Simulation summary

| formula | symmetry | system | method | remark | result | experiment |
|---|---|---|---|---|---|---|
| W3Al | Immm | +1.2% [001] uniaxial strain | DFT-PBE | - | lattice parameter along the a axis 3.186 angstrom; unit-cell parameter b 4.450 angstrom; unit cell dimension c 8.959 angstrom; calculated density 15.13 g cm⁻³; average nearest-neighbour interatomic distance 2.697 angstrom; d_min(Al–first shell) 2.737 angstrom | - |
| InGa3AlPAs4 | Cm | - | DFT (r2SCAN) | - | lattice parameter along the a axis 21.01 angstrom; unit-cell parameter b 4.034 angstrom; unit cell dimension c 5.714 angstrom; calculated density 4.856 g cm⁻³; average nearest-neighbour interatomic distance 2.442 angstrom; conventional unit cell angle β 105.7 deg | - |
| Ni11Ge2Te4 | P4mm | -1% biaxial strain in the (001) plane | rVV10 | - | lattice parameter along the a axis 3.721 angstrom; unit cell dimension c 19.45 angstrom; calculated density 8.021 g cm⁻³; average nearest-neighbour interatomic distance 2.533 angstrom; d_min(Te–first shell) 2.525 angstrom; maximum first-shell bond length around tellurium 2.636 angstrom | - |
| ordered Cd0.5Hg0.5S | P-4m2 | - | DFT (LDA) | - | lattice parameter along the a axis 4.103 angstrom; unit cell dimension c 5.775 angstrom; calculated density 6.441 g cm⁻³; average nearest-neighbour interatomic distance 2.503 angstrom | - |
| ordered Sn0.2Si0.8C | P3m1 | - | DFT-PBEsol | - | lattice parameter along the a axis 3.175 angstrom; unit cell dimension c 13.07 angstrom; calculated density 4.238 g cm⁻³; average nearest-neighbour interatomic distance 1.903 angstrom; d_min(Si–first shell) 1.845 angstrom; maximum first-shell bond length around silicon 1.934 angstrom | - |
| Ni10Zn3Si3 | Amm2 | - | DFT-PBEsol | - | lattice parameter along the a axis 7.365 angstrom; unit-cell parameter b 6.361 angstrom; unit cell dimension c 7.463 angstrom; calculated density 8.239 g cm⁻³; average nearest-neighbour interatomic distance 2.348 angstrom; d_min(Ni–first shell) 2.279 angstrom | - |
| Si3GeSn2 | Imm2 | (001) in-plane biaxial strain of +1% | DFT (r2SCAN) | - | lattice parameter along the a axis 4.141 angstrom; unit-cell parameter b 4.170 angstrom; unit cell dimension c 17.55 angstrom; calculated density 4.322 g cm⁻³; average nearest-neighbour interatomic distance 2.492 angstrom; d_min(Sn–first shell) 2.581 angstrom | - |
| TiSi4C5 | P3m1 | - | DFT-PBEsol | - | lattice parameter along the a axis 3.112 angstrom; unit cell dimension c 12.92 angstrom; calculated density 3.375 g cm⁻³; average nearest-neighbour interatomic distance 1.901 angstrom | - |
| Cu6GaPb | Pmm2 | -1% uniaxial strain along [100] | DFT-PBEsol | - | lattice parameter along the a axis 4.170 angstrom; unit-cell parameter b 5.634 angstrom; unit cell dimension c 4.621 angstrom; calculated density 10.07 g cm⁻³; average nearest-neighbour interatomic distance 2.552 angstrom; d_min(Ga–first shell) 2.569 angstrom | - |
| Sc3AlN4 | I4/mmm | -0.5% biaxial strain in the (001) plane | DFT-PBEsol | - | lattice parameter along the a axis 4.388 angstrom; unit cell dimension c 8.731 angstrom; calculated density 4.304 g cm⁻³; average nearest-neighbour interatomic distance 2.152 angstrom; d_min(N–first shell) 2.097 angstrom; maximum first-shell bond length around nitrogen 2.268 angstrom | - |
| Pb3Si5 | Amm2 | - | DFT-PBEsol | doubtful | lattice parameter along the a axis 3.953 angstrom; unit-cell parameter b 8.602 angstrom; unit cell dimension c 12.45 angstrom; mean bond length between the Pb site and its 4 nearest neighbours 2.780 angstrom | - |
| ordered Hf0.6Zr0.4Se2 | P-3m1 | (0001) in-plane biaxial strain of +0.5% | PBE+D3(BJ) | - | lattice parameter along the a axis 3.747 angstrom; unit cell dimension c 30.26 angstrom; calculated density 6.805 g cm⁻³; average nearest-neighbour interatomic distance 2.680 angstrom; d_min(Se–first shell) 2.675 angstrom; maximum first-shell bond length around selenium 2.686 angstrom | - |
| ordered Ni2Ge0.5Si0.5 | P-6m2 | under 2.5 GPa | DFT-PBEsol | - | lattice parameter along the a axis 3.910 angstrom; unit cell dimension c 4.944 angstrom; calculated density 8.512 g cm⁻³; average nearest-neighbour interatomic distance 2.315 angstrom; d_min(Ge–first shell) 2.257 angstrom; maximum first-shell bond length around germanium 2.584 angstrom | - |
| TaWMo4P6 | Pmm2 | (010) in-plane biaxial strain of -1.6% | DFT-PBEsol | - | lattice parameter along the a axis 3.165 angstrom; unit-cell parameter b 9.716 angstrom; unit cell dimension c 5.491 angstrom; calculated density 9.190 g cm⁻³; average nearest-neighbour interatomic distance 2.432 angstrom; d_min(P–first shell) 2.424 angstrom | - |
| Mg8Pt3Ni3Si2 | R32 | - | DFT-PBE | - | lattice parameter along the a axis 7.109 angstrom; unit cell dimension c 16.84 angstrom | - |
| RbAuSe | Cmcm | +1.6% biaxial strain in the (100) plane | DFT-PBEsol | - | lattice parameter along the a axis 6.756 angstrom; unit-cell parameter b 8.492 angstrom; unit cell dimension c 6.901 angstrom; calculated density 6.064 g cm⁻³; average nearest-neighbour interatomic distance 2.757 angstrom; d_min(Se–first shell) 2.425 angstrom | RbAuSe (Cmcm): a = 6.782, b = 8.332, c = 6.744 Å (diffraction, on the paper's own axes) |